strontium zirconate (SrZrO$_{3}$) (No. 62) (under biaxial strain of +3% in the (100) plane) was studied in HSE06, where its cell volume per atom equals 14.3 Å3/atom. In experiments on unstrained SrZrO3 (Pnma), the volume is 13.79 Å³/atom (diffraction). Fe$_{3}$Ni$_{5}$ intermetallic (No. 166) (under biaxial strain of +1.6% in the (0001) plane) was studied in PBEsol, where its cell volume per atom equals 10.9 Å3/atom. Within r2SCAN, AsAu$_{2}$Ca$_{2}$Sb (No. 156) is found to have a cell volume per atom of 24.0 Å3/atom. SrAg$_{3}$Ga$_{2}$ intermetallic (No. 191) was studied in AM05, where its cell volume per atom equals 20.4 Å3/atom. BeFeSi (beryllium iron silicide) (No. 107) was studied in r2SCAN, where its cell volume per atom equals 9.5 Å3/atom. AgLiWO$_{4}$ (silver lithium tungsten oxide) (No. 5) (C2 atomic arrangement) was studied in PBEsol, where its cell volume per atom equals 13.9 Å3/atom. LiAgAuTaTe4 (P222) was studied in r2SCAN, where its cell volume per atom equals 33.1 Å3/atom. BaAuP (I-4m2) was studied in r2SCAN, where its cell volume per atom equals 25.8 Å3/atom. TaNi2B4 (Immm) was studied in HSE12, where its cell volume per atom equals 8.5 Å3/atom. Sb$_{3}$Se$_{4}$ (No. 176) was studied in r2SCAN+SOC, where its cell volume per atom equals 28.6 Å3/atom. Within PET-OMat-S (machine-learned potential), IrIn$_{4}$ intermetallic (No. 229) is found to have a cell volume per atom of 25.1 Å3/atom. Within mBEEF, indium antimonide (InSb) (No. 187) is found to have a cell volume per atom of 26.0 Å3/atom. As measured, InSb (F-43m) has a volume of 34.12 Å³/atom (diffraction). Within PET-OMat-S (machine-learned potential), Cs2MnF6 (P-3m1) (-2% biaxial strain in the (0001) plane) is found to have a cell volume per atom of 19.0 Å3/atom. Within MACE-MPA-0 (machine-learned potential), ScFeC2 (Amm2) (-0.8% biaxial strain in the (001) plane) is found to have a cell volume per atom of 10.5 Å3/atom. Cr$_{4}$ZnGa intermetallic (No. 129) was studied in r2SCAN (remark: not the ground state; doubtful: the cells may be in different spin or electronic states, so their differences needn't come from the stated change), where its cell volume per atom equals 12.9 Å3/atom. As$_{6}$In$_{7}$N (No. 160) (under biaxial strain of -0.8% in the (0001) plane) was studied in PBEsol, where its cell volume per atom equals 26.0 Å3/atom. Within SOGGA, HfLi$_{4}$Zn intermetallic (No. 216) is found to have a cell volume per atom of 15.4 Å3/atom. Within r2SCAN, Ti$_{2}$Sn intermetallic (No. 194) (under biaxial strain of +1.2% in the (10$\bar{1}$0) plane) is found to have a cell volume per atom of 18.4 Å3/atom. In experiments on unstrained Ti2Sn (P63/mmc), the volume is 17.81 Å³/atom (diffraction). Within HSE06, Sr$_{2}$Cd$_{3}$ZnGa$_{4}$ intermetallic (No. 115) is found to have a cell volume per atom of 23.4 Å3/atom. NiCu5 (Cmmm) (at 5 GPa) was studied in EAM (force field), where its cell volume per atom equals 11.3 Å3/atom. HfS$_{4}$Se$_{4}$Ti$_{2}$Zr (No. 12) (at p = 1 GPa) was studied in SCAN+rVV10, where its cell volume per atom equals 21.7 Å3/atom. Sc3TiSn2N2 (P3m1) (+0.8% biaxial strain in the (0001) plane) was studied in SevenNet-l3i5 (machine-learned potential), where its cell volume per atom equals 16.8 Å3/atom. Sc$_{3}$Ir$_{2}$Mg$_{3}$ intermetallic (No. 189) was studied in r2SCAN, where its cell volume per atom equals 19.8 Å3/atom. MgRh$_{5}$P (magnesium rhodium phosphide) (No. 123) was studied in r2SCAN, where its cell volume per atom equals 14.2 Å3/atom.